First-principles data

| Compound | Symmetry | System | measured | Functional | Remark | Result |
|---|---|---|---|---|---|---|
| TiTaNbC3 | I4mm | (110) slab, 8.8 Å film | - | MACE-MPA-0 (machine-learned potential) | - | surface energy 1.9 J/m2 |
| SiGe5C6 | P31m | (10-10) surface, 4.8 Å film | - | DFT-LDA | doubtful: it includes the strain energy of another functional's geometry | surface energy 1.5 J/m2 |
| Ge4Si3C | R3m | (11-20) slab, 7.5 Å film | - | r²SCAN | - | surface energy 0.8 J/m2 |
| Mg2PdAg | P4/mmm | Pb-for-Ag substitution, 1 in 8 | - | r²SCAN | - | density of states within about 0.4 eV of the Fermi level 0.303 states/eV per atom |
| 2H-WSSe | P63mc | two-dimensional crystal, 4 layers | WSSe (P3m1): optical gap 1.89 eV (film, 1 layer, 4 K, reflectance contrast and photoluminescence) | rev-vdW-DF2 | - | calculated band gap 0.0 eV |
| TiNb2CN2 | Imm2 | - | - | GGA-PBEsol | - | formation energy -1.3 eV/atom |
| Ti3NiSi4 | Pmc21 | - | - | GGA-PBE | - | lattice constant a 3.647 Å; lattice constant b 9.616 Å; lattice constant c 6.555 Å |
| wurtzite indium(III) phosphide | - | - | InP (F-43m): formation enthalpy -75 kJ/mol (298 K, thermochemical tables) | PBE+D3 | - | formation energy -0.3 eV/atom |
| YPtSb | F-43m | - | band gap 0.16 eV (high-temperature resistivity) | HSE | - | calculated band gap 0.8 eV |
| GeSi9 | I-4 | - | - | MS2 | - | calculated widest gap near the Fermi level 1.035 eV; calculated gap between filled and empty levels 1.035 eV |
| BaZnF4 (barium zinc fluoride) | Cmc21 | (110) slab, 12.1 Å film | - | GGA-PBEsol | - | calculated band gap 4.5 eV |
| C38-type manganese aluminum germanide | - | - | saturation moment per atom 0.567 μB (Cu2Sb type, spontaneous moment) | GGA-PBEsol | - | magnetic moment 0.6 μB/atom |
| Zn2Al3 | Immm | (001) slab, 14.1 Å film | - | GGA-PBEsol | - | calculated band gap 0.0 eV |
| Cs2CdSe2O6 | R-3m | - | - | GGA-PBEsol | - | static dielectric constant 9 |
| Bi5SbSe9 | - | sheet | - | optB88-vdW | doubtful: the cell and its end members may not have kept one structure | energy of mixing from Bi2Se3 and Sb2Se3 as such sheets -0.866 meV/atom |
| IrCu | P-6m2 | neutral vacancy on the Ir sublattice, 36-atom cell | - | GGA-PBEsol | - | density of states within about 0.4 eV of the Fermi level 1.042 states/eV per atom |